We ran SOGGA on Hf2ZrSnSe6S2 [C2] (remark: doubtful: it includes the strain energy of another functional's geometry) and found that its E_f is -1.07 eV per atom.
When FrCs4HBr4 [I4/m] (-1.5% uniaxial strain along [100]) is calculated with r²SCAN+rVV10, the calculated minimum direct energy gap is 3.689 eV.
When Mn2HfGeN4 [Cm] is calculated with PBEsol (remark: not the ground state), the magnetization M is 1.25 μB/atom.
When KTaO3 [Pm-3m] (-2.4% uniaxial strain along [001]) is calculated with r2SCAN, the mean atomic volume is 12.5 A^3/atom. Measurements on unstrained KTaO3 (Pm-3m) find a volume of 12.69 Å³/atom (298 K, diffraction).
We ran vdW-DF-cx on Mg2Hg3OTe4 [R3m] (remark: doubtful: it includes the strain energy of another functional's geometry) and found that its E_f is -0.30 eV per atom.
When AlB2N3 [Cm] (at 12 GPa) is calculated with HSE06+BSE, the binding energy of the first direct exciton is 0.349 eV, the lowest dipole-allowed exciton energy is 4.174 eV and the index of refraction at 589 nm (excitons included) is 2.312.
We ran PBEsol on ScTaO4 [Pnc2] and found that its static k value is 26.1.
We ran AM05+U on CdGdPtGe2 [I-4m2] and found that its magnetization M is 1.41 μB/atom.
When NaFeS2 [C2/m] is calculated with HSE06 (remark: not the ground state; doubtful: it relaxed to a cell whose proportions differ from the given one's by over 8%), the E_f is -0.33 eV per atom.
When In2GaNAs2 [P3m1] is calculated with HSE06, the elastic constant C33 is 165.0 GPa, the elastic constant C44 is 29.65 GPa, the νH is 0.306, the empirically estimated Vickers hardness is 5.178 GPa, the speed of sound (longitudinal, polycrystalline) is 4.577 km/s and the transverse elastic wave velocity in the polycrystal is 2.421 km/s.
When MnFeAl3 [Cmcm] is calculated with PBEsol, the mean atomic volume is 12.4 A^3/atom.
When BaAgSi2P3 [P21/m] (on the lattice of BaCuSi2P3) is calculated with TASK, the calculated band gap is 1.51 eV.
When Cs2PtS2 [Immm] is calculated with PBEsol (remark: without LO-TO splitting), the maximum zone-center phonon frequency (no LO-TO splitting) is 346 cm-1.
When AgAuAl2O4 [P-3m1] (2 + 2 superlattice) is calculated with HSE06, the calculated band gap is 1.43 eV.
We ran PET-MAD-S 1.6 (machine-learned potential) on ZrTa2NbB4 [Pmm2] and found that its mean atomic volume is 11.8 A^3/atom.
We ran r²SCAN+SOC on AgAuS2 [C2/m] and found that its mean atomic volume is 21.2 A^3/atom.
When CoMo3 [Immm] (+1% uniaxial strain along [001]) is calculated with EAM (force field), the mean atomic volume is 15.0 A^3/atom.
We ran HISS on NiAu2Zn [Fm-3m] and found that its mean atomic volume is 14.6 A^3/atom.
When CuAgGa4As2Te4 [C222] is calculated with r2SCAN, the mean atomic volume is 26.8 A^3/atom.
We ran optB88-vdW on InGa2B2Bi5 [R3m] (remark: doubtful: it includes the strain energy of another functional's geometry) and found that its E_f is 0.48 eV per atom.
We ran r2SCAN on K2TlTaSe4 [I-42m] (-2.4% biaxial strain in the (001) plane) and found that its E_strained − E_unstrained is 5.215 meV atom⁻¹ and its average in-plane stress (tensile positive) is -1.139 GPa.
We ran PBEsol on LaPtGa3 [I4mm] and found that its incompressibility is 99 GPa.
When rock-salt SrO [Fm-3m] (-2.4% uniaxial strain along [111]) is calculated with r²SCAN+D4, the calculated minimum direct energy gap is 3.829 eV. In the lab, SrO (Fm-3m) shows a smallest direct gap of 5.79 eV (at X, at an unstated temperature, by optical measurements, on a single crystal).
We ran rSCAN on NaLiSe [F-43m] and found that its E_f is -1.27 eV per atom.
When SbScSe2Te [Cm] is calculated with HSE06+D3(BJ), the mean atomic volume is 26.1 A^3/atom.
When LiGaS2 [I-42d] is calculated with HSE06, the calculated minimum direct energy gap is 4.257 eV. Experimentally, LiGaS2 (orthorhombic Pna21) has a band gap of 4.15 eV (single crystal, optical absorption).
When Ta5Al [Cmmm] is calculated with vdW-DF-cx, the DOS near EF (about ±0.2 eV) is 0.955 states/eV per atom.
When BaSrZnAsSb [Pm] is calculated with HSE06, the E_f is -1.01 eV per atom.
We ran HSE06 on PbZn4SSe4 [I-4m2] (remark: without LO-TO splitting) and found that its maximum zone-center phonon frequency (no LO-TO splitting) is 289 cm-1.
We ran OFR2 on Ta2WSiC4 [P3m1] and found that its DOS near EF (about ±0.2 eV) is 0.488 states/eV per atom.
When ZnPbF6 [R-3] is calculated with SOGGA, the calculated band gap is 1.90 eV.
When Rb3TlCl4 [I4/mmm] is calculated with LDA, the calculated band gap is 3.63 eV.